Computed values

Within SevenNet-l3i5 (machine-learned potential), CdSnZn2O4 [C2/m] is found to have a G_VRH of 33.85 GPa and a Hill-averaged Young's modulus of 90.32 GPa. Within DFT (PBEsol), the hafnium tin sulfide HfSnS₄ [P-4m2, no. 115] is found to have an E_f of -0.82 eV atom⁻¹. the calcium hafnium tin oxide Ca₂HfSnO₆ [C2/m, no. 12] was studied in r2SCAN meta-GGA, where its electron effective mass m* equals 0.55 m0. the zirconium iron germanide ZrFe₆Ge₆ [P6/mmm, no. 191] (+2.4% biaxial strain in the (11-20) plane, other dimensions held) was studied in LDA (VWN), where its computed bandgap energy equals 0.00 eV. the barium strontium titanium oxide Ba₂SrTi₃O₉ [Pmm2, no. 25] (-1.2% uniaxial strain along [001]) was studied in DFT (PBE), where its strain energy Es equals 0.462 meV per atom and its uniaxial stress (+ tensile, − compressive) equals -0.770 GPa. Within DFT (PBEsol), the zinc chromium oxide ZnCr₂O₄ [I4₁/amd, no. 141] (+2.25% biaxial strain in the (001) plane) is found to have a relative change in the (001) interplanar spacing of -2.977 %. A two-dimensional crystal of manganese bismuth telluride MnBi₂Te₄ (+0.8% biaxial strain in its plane) was studied in DFT (PBEsol), where its net spin moment equals 0.71 μB per atom. Ge5Sn3 [P3m1] (-3.6% uniaxial strain along [0001], other dimensions held) was studied in GFN1-xTB (tight binding), where its strain energy Es equals 13.38 meV per atom and its uniaxial stress (+ tensile, − compressive) equals -4.489 GPa. the calcium cadmium aluminum silicide CaCdAlSi₂ [P3m1, no. 156] was studied in PW91 (remark: doubtful: it includes the strain energy of another functional's geometry), where its E_f equals -0.16 eV atom⁻¹. Within Buckingham (force field), anatase TiO₂ (at 3 GPa) is found to have a volume per atom of 11.1 A^3/atom. Experimentally, TiO2 (I41/amd) at ambient pressure has a volume of 11.36 Å³/atom (diffraction). Within r2SCAN+D3(BJ), Hg₄CdSeTe₄ [R3m, no. 160] is found to have an E_f of -0.24 eV atom⁻¹. the strontium copper oxide Sr₂CuO₃ [Immm, no. 71] (+1.5% biaxial strain in the (001) plane, other dimensions held) was studied in PET-OMat-S (machine-learned potential), where its strain energy Es equals 4.134 meV per atom and its average in-plane stress (tensile positive) equals 2.852 GPa.